Simulation summary

* Cd2Sn2SSe3 [Pmm2], on the lattice of Pb2Sn2SSe3: DFT-r2SCAN computed smallest direct gap 0.774 eV
* KO2RbTl2 [Cm], (010) in-plane biaxial strain of -2.4%, no out-of-plane cell relaxation: BLYP computed smallest direct gap 1.828 eV
* SrAl4O7 [C2/c], +2% uniaxial strain along [010], other dimensions held: DFT-HSE06 computed smallest direct gap 5.350 eV [measured: SrAl4O7 (C2/c): optical gap = 5.11 eV (powder, doped with 15% Dy3+, combustion synthesis, UV absorption)]
* Al6PAs2Sb3 [P3m1]: DFT-r2SCAN computed smallest direct gap 0.880 eV
* ZrIrBi [F-43m], on the lattice of ZrIrSb: r²SCAN+D3(BJ)+SOC computed smallest direct gap 0.970 eV
* GaN6Sc5 [P2/m]: DFT-HSE06 computed smallest direct gap 1.343 eV, hole mass (harmonic mean over directions) 0.406 m_e
* Al4SiC4 [P63mc], +2% uniaxial strain along [1-100]: AM05 computed smallest direct gap 1.586 eV [measured: unstrained Al4SiC4 (hexagonal wurtzite-type Al4SiC4, P63mc): smallest direct gap = 3.2 eV (phase modulated spectroscopic ellipsometry)]
* PbSn4SeTe4 [I4mm]: r²SCANh (remark: doubtful) computed smallest direct gap 0.629 eV
* O6PbPtW [P312]: DFT-r2SCAN computed smallest direct gap 2.240 eV
* LiLa2C3O9F [P-6m2]: DFT-HSE06 computed smallest direct gap 5.886 eV
* Ba2BiCaNa3P2 [Amm2]: DFT-PBEsol computed smallest direct gap 0.738 eV
* AcLaRb2Se4 [P2/m]: DFT-HSE06 computed smallest direct gap 3.168 eV, hole mass (harmonic mean over directions) 0.610 m_e, shear modulus (Hill average) 18.92 GPa, Young's modulus (Hill average) 47.39 GPa, Poisson's ratio (Hill average) 0.253, longitudinal speed of sound in a polycrystal 3.384 km/s
* Al2Ca3S6 [R3]: DFT-HSE06 computed smallest direct gap 3.310 eV
* As3Ga4InP2 [R3m]: DFT-HSE06 computed smallest direct gap 1.412 eV, hole mass (harmonic mean over directions) 0.167 m_e
* BiF6Rh [R-3]: DFT-HSE06 computed smallest direct gap 4.104 eV
* K2YO6I [Fm-3m], +2% biaxial strain in the (001) plane: DFT-r2SCAN computed smallest direct gap 2.829 eV